Simulation summary

Crystal & Symmetry & System & Functional & Remark & Result & observed \\
\hline
Co$_{2}$MnPd intermetallic & P4/nmm, #129 & - & PBEsol & - & density of states within about 0.2 eV of the Fermi level 1.318 states/eV per atom; spin polarisation near the Fermi level 0.08 %; largest spin moment on one atom 2.422 μB; orbital moment of the most magnetic element 0.011 μB; shear modulus (Hill average) 89.14 GPa; Young's modulus (Hill average) 231.4 GPa & - \\
Zr$_{2}$PdNi$_{3}$Al$_{2}$ intermetallic & P3m1, #156 & - & LDA & doubtful: the average over energy may be far from the value at the Fermi level itself, and can even change the other way & density of states within about 0.2 eV of the Fermi level 0.670 states/eV per atom & - \\
Au2Pt7 & P-31m & - & rMS-RPBEl & - & density of states within about 0.2 eV of the Fermi level 1.279 states/eV per atom & - \\
CaCdGa$_{3}$ intermetallic & I$\bar{4}$m2, #119 & - & r2SCAN & - & density of states within about 0.2 eV of the Fermi level 0.204 states/eV per atom; shear modulus (Hill average) 34.51 GPa; Young's modulus (Hill average) 86.54 GPa; elastic constant C11 97.12 GPa; elastic constant C12 38.51 GPa; elastic constant C13 30.82 GPa & - \\
hcp Ru & P63/mmc & -0.8% biaxial strain in the (0001) plane & HSE06 & - & density of states within about 0.2 eV of the Fermi level 0.571 states/eV per atom; mean Fermi velocity 9.443 10⁵ m/s; energy relative to the unstrained cell 5.078 meV/atom; mean in-plane stress, positive in tension -6.870 GPa & - \\
cubic double perovskite barium iron molybdate & - & - & WC & - & density of states within about 0.2 eV of the Fermi level 0.188 states/eV per atom; spin polarisation near the Fermi level -99.99 %; largest spin moment on one atom 3.677 μB & ordered moment 4.1 μB (for Fe, give or take 0.1, at 10 K, by neutron diffraction, on a powder) \\
Ti2W5 & C2/m & - & r2SCAN & - & density of states within about 0.2 eV of the Fermi level 0.776 states/eV per atom & - \\
Au$_{3}$CuIn$_{2}$ intermetallic & P3m1, #156 & - & optB86b-vdW & - & density of states within about 0.2 eV of the Fermi level 0.330 states/eV per atom & - \\